DFT results

| Formula | Space group | Case | Method | Remark | E_vac − E_VBM [eV] | experiment |
|---|---|---|---|---|---|---|
| (001)-oriented ramsdellite manganese dioxide surface | - | 7.0-Å-thick slab | PW91 | not the ground state | 6.36 | - |
| ordered Hf0.5Zr0.5Se2 | C2/m, monoclinic | nanosheet, 2 layers thick | GGA-PBEsol | - | 5.46 | - |
| GeS | - | sheet | GGA-PBE | - | 5.12 | - |
| (0001)-oriented CoAlO3 surface | R-3, rhombohedral | 8.6-Å-thick slab | TPSS | - | 7.05 | - |
| Bi3SbTe6 | - | sheet | PBE0@PBE | - | 5.86 | - |
| (11-20)-oriented wurtzite mercury sulfide surface | - | 10.4-Å-thick slab | HSE | doubtful: the cells may differ in a second way, such as a distortion that only some of them made, so their differences needn't come from the stated change | 5.95 | HgS (phase not stated): ionisation energy = 5.9 eV (photoelectric threshold) |
| ε-indium monoselenide | P-6m2, hexagonal | nanosheet, 1-layer | rSCAN | - | 6.35 | - |
| (11-20)-oriented ordered Mg0.5Hg0.5Te surface | R3m, rhombohedral | 6.9-Å-thick slab | DFT-LDA | - | 5.45 | - |
| (10-10)-oriented WZ aluminum arsenide surface | - | 10.4-Å-thick slab | GGA-PBEsol | - | 5.38 | AlAs (F-43m): ionisation energy = 6 eV |
| hafnium diselenide (HfSe2) | P21/c, monoclinic | (001) slab, 16.2-Å-thick slab | GGA-PBEsol | - | 5.35 | - |
| magnesium metasilicate (MgSiO3) | C2/m, monoclinic | (100) slab, 20.7-Å-thick slab | GGA-PBEsol | - | 6.56 | - |
| MgO | Fm-3m | (001) surface, 10.5 Å film | r²SCAN | - | 5.45 | MgO (Fm-3m): ionisation energy = 9.1 eV (UPS) |
| (11-20)-oriented GaAlAsBi surface | R3m, rhombohedral | 12.6-Å-thick slab | PBE+D4 | - | 4.36 | - |
| BiSbSeTe2 | C2/m, monoclinic | nanosheet, 2 layers thick | DFT-LDA | - | 5.17 | - |
| CdZnS2 | P3m1 | (11-20) surface, 3.9 Å film | HSE06@PBE | - | 7.02 | - |
| Sn3MgO4 | Amm2, orthorhombic | nanosheet, 1-layer | PBE+D3(BJ) | doubtful | 4.71 | - |
| (001)-oriented scheelite strontium tungstate surface | - | 8.9-Å-thick slab | WC | - | 6.94 | - |
| copper indium telluride (CuInTe2) | P-4m2, tetragonal | nanosheet, 5 layers thick | PBE+D3(BJ) | - | 4.26 | - |
| (010)-oriented TiSiN2O surface | Cc, monoclinic | 5.8-Å-thick slab | GGA-PBEsol | - | 5.26 | - |
| aluminum chloride (AlCl3) | C2/m, monoclinic | nanosheet, 3 layers thick | PBEsol+D3(BJ) | - | 7.78 | - |
| SbAsO4 | P21/m, monoclinic | nanosheet, 1-layer | r2SCAN+rVV10 | - | 6.98 | - |
| GaAl2PAs2 | I-4m2 | (100) surface, 4.0 Å film | GGA-PBE | - | 5.49 | - |
| lead sulfide (PbS) | - | nanosheet | DFT-LDA | - | 4.74 | - |
| (001)-oriented Ba2HfO4 surface | I4/mmm, tetragonal | 13.5-Å-thick slab | GGA-PBEsol | - | 3.70 | - |
| ZrO2 | P42/nmc | (100) surface, 7.2 Å film | GGA-PBE | - | 5.82 | - |
| (100)-oriented Li2AgSb surface | Cmcm, orthorhombic | 8.1-Å-thick slab | SCAN | - | 3.51 | - |
| (001)-oriented rocksalt strontium oxide surface | - | 15.6-Å-thick slab | LAK | - | 3.86 | - |
| orthorhombic BaCl2 | Pnma | (001) surface, 9.4 Å film | r²SCAN | - | 7.18 | - |
| In2AlAs3 | I-4m2 | (100) surface, 8.5 Å film | r²SCAN | - | 5.26 | - |
| ZnTe | F-43m | (110) surface, 12.9 Å film | GGA-PBEsol | - | 5.14 | ionisation energy = 5.76 eV ((110) face) |
| (11-20)-oriented ordered Sn0.25Si0.75C surface | R3m, rhombohedral | 8.1-Å-thick slab | GGA-PBE | - | 4.94 | - |
| (11-20)-oriented Na2TaNbO6 surface | R-3, rhombohedral | 8.3-Å-thick slab | GGA-PBE | - | 6.40 | - |